compound & space group & theory & remark & result & expt. \\
\hline
LaAuGaAl₂ & Imm2, orthorhombic & r²SCAN & metallic, and in good metals electrons carry most of the heat & κel at 300 K from the Wiedemann–Franz relation 42 W/m·K; ratio of bulk to shear moduli (K/G) 1.89; longitudinal speed of sound 4.58 km s⁻¹; transverse elastic wave velocity vt 2.55 km s⁻¹; average sound speed v_avg 2.84 km s⁻¹; θD 308 K; minimal lattice thermal conductivity (k_min) 0.71 W/m·K & - \\
YScIn₆ & P4/mmm, tetragonal & r²SCAN & metallic, and in good metals electrons carry most of the heat & κel at 300 K from the Wiedemann–Franz relation 47 W/m·K; ratio of bulk to shear moduli (K/G) 2.38; longitudinal speed of sound 3.66 km s⁻¹; transverse elastic wave velocity vt 1.90 km s⁻¹; average sound speed v_avg 2.13 km s⁻¹; θD 220 K; minimal lattice thermal conductivity (k_min) 0.50 W/m·K & - \\
C16 Zr2Ni & I4/mcm & r²SCAN & metallic, and in good metals electrons carry most of the heat & κel at 300 K from the Wiedemann–Franz relation 8.3 W/m·K; ratio of bulk to shear moduli (K/G) 6.92; longitudinal speed of sound 4.49 km s⁻¹; transverse elastic wave velocity vt 1.56 km s⁻¹; average sound speed v_avg 1.78 km s⁻¹; θD 201 K; minimal lattice thermal conductivity (k_min) 0.61 W/m·K & longitudinal speed of sound = 4.3 km/s (tetragonal CuAl2-type, 300 K, ultrasonic sound velocity), transverse speed of sound = 1.801 km/s (tetragonal CuAl2-type, 300 K, ultrasonic sound velocity), mean speed of sound = 2.037 km/s (polycrystal, 295 K, Debye average of measured longitudinal and transverse speeds), Debye temperature = 240 K (polycrystal, calorimetric, relaxation calorimetry) \\
SrMgZn & P4/nmm, tetragonal & r²SCAN & metallic, and in good metals electrons carry most of the heat & κel at 300 K from the Wiedemann–Franz relation 47 W/m·K; ratio of bulk to shear moduli (K/G) 1.91; longitudinal speed of sound 3.83 km s⁻¹; transverse elastic wave velocity vt 2.13 km s⁻¹; average sound speed v_avg 2.37 km s⁻¹; θD 232 K; minimal lattice thermal conductivity (k_min) 0.49 W/m·K & - \\
SrMgPt₂Si₂ & P3̄m1, trigonal & r²SCAN & metallic, and in good metals electrons carry most of the heat & κel at 300 K from the Wiedemann–Franz relation 44 W/m·K; ratio of bulk to shear moduli (K/G) 2.23; longitudinal speed of sound 4.45 km s⁻¹; transverse elastic wave velocity vt 2.36 km s⁻¹; average sound speed v_avg 2.64 km s⁻¹; θD 293 K; minimal lattice thermal conductivity (k_min) 0.71 W/m·K & - \\
Ho₃Pd₄Ge₄ & Immm, orthorhombic & r²SCAN & metallic, and in good metals electrons carry most of the heat & κel at 300 K from the Wiedemann–Franz relation 9.9 W/m·K; ratio of bulk to shear moduli (K/G) 1.92; longitudinal speed of sound 4.62 km s⁻¹; transverse elastic wave velocity vt 2.56 km s⁻¹; average sound speed v_avg 2.85 km s⁻¹; θD 322 K; minimal lattice thermal conductivity (k_min) 0.78 W/m·K & - \\
NbFe₆Ge₆ & P6/mmm, hexagonal & r²SCAN & metallic, and in good metals electrons carry most of the heat & carrier thermal conductivity LσT at 300 K calculated with PBEsol 3.5 W/m·K; ratio of bulk to shear moduli (K/G) 1.62; longitudinal speed of sound 5.77 km s⁻¹; transverse elastic wave velocity vt 3.36 km s⁻¹; average sound speed v_avg 3.73 km s⁻¹; θD 465 K; minimal lattice thermal conductivity (k_min) 1.2 W/m·K & - \\
Heusler Cu₂MnIn & - & r²SCAN & metallic, and in good metals electrons carry most of the heat & carrier thermal conductivity LσT at 300 K calculated with PBEsol 81 W/m·K; ratio of bulk to shear moduli (K/G) 2.99; longitudinal speed of sound 4.38 km s⁻¹; transverse elastic wave velocity vt 2.11 km s⁻¹; average sound speed v_avg 2.37 km s⁻¹; θD 288 K; minimal lattice thermal conductivity (k_min) 0.80 W/m·K & - \\
Co₂VAl & Fm3̄m, cubic & r²SCAN & metallic, and in good metals electrons carry most of the heat & carrier thermal conductivity LσT at 300 K calculated with PBEsol 49 W/m·K; ratio of bulk to shear moduli (K/G) 1.69; longitudinal speed of sound 7.29 km s⁻¹; transverse elastic wave velocity vt 4.19 km s⁻¹; average sound speed v_avg 4.65 km s⁻¹; θD 610 K; minimal lattice thermal conductivity (k_min) 1.7 W/m·K & - \\
CaMg₅Ga₂ & Immm, orthorhombic & r²SCAN & metallic, and in good metals electrons carry most of the heat & κel at 300 K from the Wiedemann–Franz relation 48 W/m·K; ratio of bulk to shear moduli (K/G) 1.85; longitudinal speed of sound 5.21 km s⁻¹; transverse elastic wave velocity vt 2.92 km s⁻¹; average sound speed v_avg 3.25 km s⁻¹; θD 340 K; minimal lattice thermal conductivity (k_min) 0.76 W/m·K & - \\
TiNiAl₂ & P4/mmm, tetragonal & r²SCAN & metallic, and in good metals electrons carry most of the heat & κel at 300 K from the Wiedemann–Franz relation 55 W/m·K; ratio of bulk to shear moduli (K/G) 1.69; longitudinal speed of sound 7.30 km s⁻¹; transverse elastic wave velocity vt 4.20 km s⁻¹; average sound speed v_avg 4.66 km s⁻¹; θD 579 K; minimal lattice thermal conductivity (k_min) 1.5 W/m·K & - \\
ScMg₂Ag & F4̄3m, cubic & r²SCAN & metallic, and in good metals electrons carry most of the heat & κel at 300 K from the Wiedemann–Franz relation 39 W/m·K; ratio of bulk to shear moduli (K/G) 1.85; longitudinal speed of sound 5.01 km s⁻¹; transverse elastic wave velocity vt 2.81 km s⁻¹; average sound speed v_avg 3.13 km s⁻¹; θD 343 K; minimal lattice thermal conductivity (k_min) 0.80 W/m·K & - \\